DFT results

We ran PBEsol on AgAuSn4Bi6 in P1 and found that its near-Fermi-level density of states (DOS, window half-width ≈ 0.4 eV) is 0.249 states/eV per atom, its largest normal-mode wavenumber at the simulation cell's Brillouin-zone center is 150.6 cm^-1 and its alloy formation enthalpy from the Cc parent compounds AgSn₂Bi₃ and AuSn₂Bi₃ is 0.236 meV atom⁻¹.
When Rh₂TiHfAs₂ in P4̄m2, #115 is calculated with PBEsol, the atomic volume is 17.3 Å³ per atom.
We ran r2SCAN on NaIn3P2S2 in P-4m2 and found that its atomic volume is 26.4 Å³ per atom.
When Al₂GaYN₄ in Pmm2, #25 (+1.2% uniaxial strain along [010]) is calculated with r2SCAN, the longest Al–neighbour distance in the first coordination sphere is 1.957 Å and the mean transverse normal strain is -0.527 %.
We ran PET-OMat-S (machine-learned potential) on Mg₅Se₄Te in R3m, #160 and found that its minimum optical phonon frequency ω_min at the Γ point (imaginary modes negative) is 28.95 cm^-1.
We ran AM05 on Al₄Ni₂IrRh in Pmm2, #25 and found that its E_form is -0.83 eV atom⁻¹.
We ran PET-OMAD-S (machine-learned potential) on InZrSc₂ in P4/mmm, #123 (remark: doubtful: it relaxed to a cell whose proportions differ from the given one's by over 8%) and found that its E_form is -0.26 eV atom⁻¹.
When VTiI₆ in P3̄1m, #162 (on the lattice of ZrVI6) is calculated with HSE06+D3(BJ), the largest atomic spin magnetic moment is 2.545 μB.
When NiAsSe in Pmn2₁, #31 is calculated with SevenNet-0 (machine-learned potential), the bulk modulus is 87 GPa.
When CdLiKS₂ in P3m1, #156 is calculated with LDA, the atomic volume is 21.6 Å³ per atom.
When Ge₃Si in C2/m, #12 is calculated with optB86b-vdW, the computed lowest direct band-gap energy E_dir is 0.485 eV.
When AgMgP in P4/nmm, #129 is calculated with PBEsol, the bulk modulus is 88 GPa.
We ran DD-PBE0 on 4H-tin disulfide and found that its computed band-gap energy is 2.22 eV. Measurements on SnS2 (P63mc) find a band gap of 2.22 eV (4-layer polytype, optical absorption).
We ran r²SCAN+rVV10 on ScSBr in C2/m, #12 and found that its E_form is -2.11 eV atom⁻¹.
We ran PET-MAD-S 1.6 (machine-learned potential) on CaSrCs₂H₆ in Fm3̄m, #225 (remark: without LO-TO splitting) and found that its ω_max(Γ) is 1234 cm^-1.
We ran MGGAC on Mg2Sc2Au4B in I4/mmm and found that its near-Fermi-level density of states (DOS, window half-width ≈ 0.2 eV) is 0.531 states/eV per atom.
When Ti2LiSn in Cmmm is calculated with PBEsol, the computed band-gap energy is 0.00 eV.
We ran PET-MAD-S 1.6 (machine-learned potential) on InZn₂AgO₄ in I4̄2m, #121 (-3% uniaxial strain along [110]) (remark: without LO-TO splitting) and found that its ω_max(Γ) is 584 cm^-1.
When CaCoCu2 in R3m is calculated with PET-OMat-S (machine-learned potential) (remark: without LO-TO splitting), the ω_max(Γ) is 265 cm^-1.
When gamma-Sr₂GeSe₄ is calculated with HSE06, the computed lowest direct band-gap energy E_dir is 2.750 eV. Measurements on it find a band gap of 2.0 eV (optical).
When D03 WTa₃ is calculated with r2SCAN (remark: without LO-TO splitting), the ω_max(Γ) is 182 cm^-1.
When AlGaCo₂ in P4/mmm, #123 is calculated with r2SCAN, the elastic constant C13 is 154.0 GPa, the elastic constant C33 is 294.8 GPa, the elastic constant C44 is 146.8 GPa, the ν_VRH is 0.272, the speed of sound (longitudinal, polycrystalline) is 6.636 km/s and the transverse sound velocity vt of the polycrystalline aggregate is 3.716 km/s.
When BaYO2Cl in P4mm is calculated with r2SCAN, the E_form is -3.30 eV atom⁻¹.
We ran LDA on D03 GaFe₃ (remark: without LO-TO splitting) and found that its ω_max(Γ) is 286 cm^-1.